[r²SCAN+rVV10] Nb3Si2 (space group P4/mbm): spectral width of the hyperbolic region = 0.00 eV, chroma = 5, L* = 77, CIE a* = 2, b* = 4, minimum principal-axis plasma energy ħω_p,min = 3.06 eV
[DFT-r2SCAN] Hf3 La2 O9 (space group Pmc2₁, orthorhombic): static dielectric constant κ = 35.3
[DFT-r2SCAN] As1 Nb1 O5 (space group P4/n, tetragonal): high-frequency dielectric constant = 4.07, minimum optical phonon frequency at q = 0 = 95 cm^-1, maximum phonon frequency ω_max at Γ (with NAC) = 1019 cm^-1
[at 0 K, r²SCAN] Cs2 Nb3 O12 Tc1 (space group R3m, rhombohedral): maximum rij^S = 40.95 pm/V, maximum clamped electro-optic figure of merit n³r = 457.1 pm/V, max. n³r^S/ε (ε parallel to the field) = 10.18 pm/V
[DFT-r2SCAN] As1 F12 Na2 Sb1 (space group P312, trigonal) (remark: without LO-TO splitting): highest phonon wavenumber at q = 0 (without LO–TO splitting) = 726 cm^-1
[linear response in PBEsol] Ru1 Sb1 Sc1 (space group F-43m, cubic): electron-phonon interaction constant λ = 1.05
[DFT-r2SCAN] Sc3Mg5 (space group Im-3m): magnetic moment per atom = 0.00 μB per atom
[DFT-HSE06] Au1 O2 Rb1 (space group Cmcm, orthorhombic): static dielectric constant κ = 6.1
[DFT-r2SCAN] MgAl2Ge2 (space group P-3m1): ΔEf = -0.14 eV per atom
[DFT-HSE06] Bi1 Cl6 Cs2 Na1 (space group I4/m, tetragonal): calculated lowest direct bandgap = 4.89 eV
[at 1064 nm, r²SCAN carried to HSE06's gap by Miller's rule] C4 Ca1 N4 S4 Zn1 (space group I-4, tetragonal), wavelength: 1064: maximum phase-matched effective nonlinear coefficient at 1064 nm = 0.58 pm/V, d_eff²/n³ for phase-matched SHG at 1064 nm = 0.08 pm²/V², orientationally averaged second-order non-linear coefficient d for a 1064 nm pump = 1.28 pm/V, maximum SHG coefficient d for parallel pump and harmonic polarizations at 1064 nm = 1.75 pm/V
[r²SCAN+rVV10] NbO2I (space group Pnma): highest hole effective mass in any crystal direction = 2.48 mₑ, splitting between the top two valence bands at the VBM = 0.13 eV, minimum energy separation to the next conduction band for states near the CBM = 0.00 eV, smallest separation ΔE_min to the next band for near-edge hole states = 0.00 eV, electron effective mass averaged in the layer plane = 0.59 mₑ
[DFT-r2SCAN] Ba1 N2 Si1 (space group Cmce, orthorhombic): calculated lowest direct bandgap = 3.57 eV [expt.: optical gap = 4.1 eV (roughly, at an unstated temperature)]
[r²SCAN+D4] Sc(SCN)Cl2 (space group P-1): magnetic moment per atom = 0.00 μB per atom
[r²SCAN+rVV10] Cu2 Li2 Na1 S3 (space group R-3m, rhombohedral): ρ = 3.40 g/cm³, formation energy with respect to competing phases = 16 meV atom⁻¹, cohesive energy of the solid = 3.68 eV per atom, D(EF) = 0.37 per eV per atom
[r²SCAN+rVV10] Al2 Se3 (space group Cc, monoclinic): ρ = 3.89 g/cm³, formation energy with respect to competing phases = 5 meV atom⁻¹, cohesive energy of the solid = 4.11 eV per atom [expt.: density = 3.91 g/cm³ (monoclinic); Al2 Se3 (phase not stated): cohesive energy = 3.93 eV per atom (heats of formation)]